First-principles data

compound, space group, case, expt., theory, remark, result
GaAlO₃, "R32, rhombohedral", -, -, DFT-PBE, doubtful, directionally averaged hole effective mass (harmonic mean) 1.516 m_0
BePbAs₂, "R3m, rhombohedral", -, -, DFT-PBE, -, density of states within about 0.2 eV of the Fermi energy 0.128 states/eV per atom
ordered Mg₀.₃₇₅Zn₀.₆₂₅O, "Pm, monoclinic", +2.25% [001]/[010] shear strain, -, r2SCAN+D4, -, calculated energy gap 1.98 eV
B2 RuAl, "Pm-3m, cubic", at p = 12 GPa, RuAl (Pm-3m) at ambient pressure: volume = 13.39 Å³/atom (diffraction), PET-OMat-S (machine-learned potential), -, cell volume per atom 12.8 A^3/atom
CoPtAl₂, "Fm-3m, cubic", lattice fixed to that of CoNiAl₂, -, DFT-PBEsol, -, density of states within about 0.2 eV of the Fermi energy 0.438 states/eV per atom; average Fermi velocity 4.945 10⁵ m/s; electron spin polarization in an energy window around E_F -14.19 %; maximum site-projected spin moment 0.767 Bohr magnetons
CdHgAsF, "P-6m2, hexagonal", -, -, DFT (LDA), -, density of states within about 0.2 eV of the Fermi energy 0.164 states/eV per atom; average Fermi velocity 5.993 10⁵ m/s
InTaO₃, "R32, rhombohedral", -, -, CHGNet 0.3.0 (machine-learned potential), without LO-TO splitting, top zone-centre optical mode 617 cm^-1
TaNbS5, Amm2, at 1.5 GPa, -, DFT-r2SCAN, -, density of states within about 0.2 eV of the Fermi energy 0.524 states/eV per atom
rocksalt LaS, "Fm-3m, cubic", -, "Debye temperature = 276 K (calorimetric, low-temperature specific heat)", DFT-PBE, -, second-order elastic constant C44 23.51 GPa; Hill-averaged Poisson ratio 0.285; longitudinal wave speed c_L in a polycrystal 4.917 km/s; aggregate shear-wave velocity V_S 2.696 km/s; elastic-constant Debye temperature T_D 304.5 K
InVSi₂S₂, "P4mm, tetragonal", -, -, SevenNet-l3i5 (machine-learned potential), doubtful: it relaxed to a cell whose proportions differ from the given one's by over 8%, cell volume per atom 16.5 A^3/atom
Ba₄Ti₃O₁₀, "Cmce, orthorhombic", -2.25% axial strain in the [010] direction, -, SevenNet-l3i5 (machine-learned potential), -, elastic strain energy 3.991 meV/atom; uniaxial stress (tension positive) -4.048 GPa
tetragonal K₂SnCl₆, "P4/mnc, tetragonal", +3% axial strain in the [001] direction, -, DFT-r2SCAN, -, conduction-band effective mass 0.68 m_0
ordered Sr₀.₅Ca₀.₅CoO₂, "I4/mmm, tetragonal", -, -, DFT-PBE, -, net magnetization 0.52 μ_B/atom
Hf₆CoNi₃Si₆, "Cm, monoclinic", "under biaxial strain of +1.5% in the (001) plane, other dimensions fixed", -, DFT-PBEsol, -, calculated energy gap 0.00 eV
SnGe3Si2N8, Pm, -, -, MACE-MPA-0 (machine-learned potential), without LO-TO splitting, top zone-centre optical mode 868 cm^-1
IrNiCu₂Al₄, "Pmmm, orthorhombic", -, -, DFT-r2SCAN, -, density of states within about 0.2 eV of the Fermi energy 0.323 states/eV per atom
Ga₂NP, "P-4m2, tetragonal", -, -, DFT (LDA), -, ΔH_f -0.37 eV/atom
InCuO, "Aem2, orthorhombic", -2% axial strain in the [100] direction, -, DFT-PBE, -, cell length a 10.36 Å; b-axis length 6.583 Å; length of lattice vector c 6.263 Å; volumetric mass density 6.044 g/cm3; avg. NN distance r_NN 2.016 Å; shortest In–neighbor distance in the first coordination shell 2.154 Å
CdZn3Te4, Pm, -, -, HSE06@PBE, -, calculated energy gap 1.89 eV
ordered CdSe₀.₂₅Te₀.₇₅, "P3m1, trigonal", -1% equibiaxial strain in (0001), -, DFT-PBE, -, (0001) out-of-plane strain 0.775 %
Al₂NP, "P3m1, trigonal", -, -, DFT-PBE, -, cell length a 3.487 Å; length of lattice vector c 5.791 Å; volumetric mass density 2.694 g/cm3; avg. NN distance r_NN 2.037 Å; shortest P–neighbor distance in the first coordination shell 2.259 Å; maximum distance from P to its first-shell neighbors 2.372 Å
ReMoS₂Te₂, "P3m1, trigonal", "under biaxial strain of +2% in the (0001) plane, other dimensions fixed", -, PBE+D3(BJ), -, avg. NN distance r_NN 2.513 Å; shortest Mo–neighbor distance in the first coordination shell 2.426 Å; maximum distance from Mo to its first-shell neighbors 2.715 Å
ordered AlP₀.₇₅As₀.₂₅, "Pmm2, orthorhombic", -, -, GFN1-xTB (tight binding), -, G_VRH 35.88 GPa; Hill-averaged Young's modulus 91.88 GPa; Hill-averaged Poisson ratio 0.280; empirically estimated Vickers hardness 5.418 GPa; longitudinal wave speed c_L in a polycrystal 6.635 km/s; aggregate shear-wave velocity V_S 3.666 km/s
MnPdTe₂, "P-3m1, trigonal", -0.5% axial strain in the [0001] direction, -, DFT-PBEsol, -, density of states within about 0.2 eV of the Fermi energy 0.533 states/eV per atom; electron spin polarization in an energy window around E_F 11.88 %; maximum site-projected spin moment 3.495 Bohr magnetons; elastic strain energy 0.102 meV/atom; uniaxial stress (tension positive) -0.319 GPa
Ti₄C₃N, "R-3m, rhombohedral", -0.75% equibiaxial strain in (0001), -, DFT-PBE, -, cell volume per atom 9.9 A^3/atom
GaSb, "I-4m2, tetragonal", -, -, DFT-r2SCAN, doubtful: it includes the strain energy of another functional's geometry, energy relative to wurtzite 291.2 meV/atom
Ba2TiZrO6, P4/mmm, -, -, DFT-PBEsol, -, conduction-band effective mass 0.59 m_0
MnFe₂Co₈Ni, "Cmm2, orthorhombic", -1.2% equibiaxial strain in (001), -, DFT-PBE, -, maximum distance from Mn to its first-shell neighbors 2.576 Å; (001) out-of-plane strain 1.452 %
B1 RbCl, -, -, band gap = 8.29 eV, DFT-r2SCAN, -, calculated E_g (direct) 5.553 eV
ordered Ga₀.₅Al₀.₅P, "Cm, monoclinic", -, -, DFT-PBE, -, cell volume per atom 20.9 A^3/atom
OsFe₂Pt, "P4/mmm, tetragonal", -, -, DFT-PBE, -, calculated energy gap 0.00 eV
TiWO₅, "Pmc2₁, orthorhombic", -, -, DFT-PBEsol, -, cell volume per atom 16.0 A^3/atom